DFT results

formula & symmetry & system & experimental value & functional & volume per atom [Å3/atom] \\
\hline
SnGeTe2 & P4/mmm & -1% biaxial strain in the (100) plane & - & PBE & 30.3 \\
Ta$_{4}$Nb$_{3}$C$_{7}$ & R3m, rhombohedral & +1% biaxial strain in the (0001) plane & - & PBEsol & 11.1 \\
ordered Sn$_{0.625}$Ge$_{0.375}$O & Cm, monoclinic & - & - & LDA & 15.7 \\
stannic oxide (SnO$_{2}$) & C2/m, monoclinic & - & SnO2 (P42/mnm): volume = 11.92 Å³/atom (diffraction) & rigid-ion Morse (force field) & 13.9 \\
Li2AgSn & F-43m & - & volume = 17.58 Å³/atom (diffraction) & PBEsol+D3(BJ) & 16.1 \\
Si$_{2}$CO$_{6}$ & C222, orthorhombic & - & - & PBE & 11.8 \\
HfW$_{3}$O$_{8}$ & Immm, orthorhombic & - & - & PBE & 11.7 \\
C40 chromium disilicide & P6$_{2}$22, hexagonal & at 4.5 GPa & CrSi2 (P6422) at ambient pressure: volume = 12.02 Å³/atom (diffraction) & r²SCAN & 11.4 \\
Bi$_{3}$Te$_{2}$Se & P3m1, trigonal & -1.6% biaxial strain in the (0001) plane & - & PBE+D3(BJ) & 31.6 \\
LaEuAl$_{8}$ & Cmmm, orthorhombic & - & - & PET-OMat-S (machine-learned potential) & 21.3 \\
ZrTa$_{2}$Si$_{2}$Ge & Cmmm, orthorhombic & at 15 GPa & - & r²SCAN & 15.4 \\
ordered Nb$_{0.5}$Ta$_{0.5}$O$_{2}$ & Cmmm, orthorhombic & at 2 GPa & - & PBE & 11.9 \\
lead zirconium oxide (PbZrO$_{3}$) & Amm2, orthorhombic & +0.8% biaxial strain in the (010) plane & unstrained PbZrO3 (Amm2): volume = 14.36 Å³/atom (diffraction) & PET-OMat-S (machine-learned potential) & 15.1 \\
tetragonal calcium dichloride & - & - & CaCl2 (Pnnm): volume = 28.09 Å³/atom (diffraction) & WC & 27.9 \\
ordered AlP$_{0.25}$As$_{0.75}$ & P$\bar{4}$3m, cubic & - & - & GFN1-xTB (tight binding) & 21.5 \\
HfZrNbN$_{3}$ & I4mm, tetragonal & -0.8% biaxial strain in the (001) plane & - & PBEsol & 11.1 \\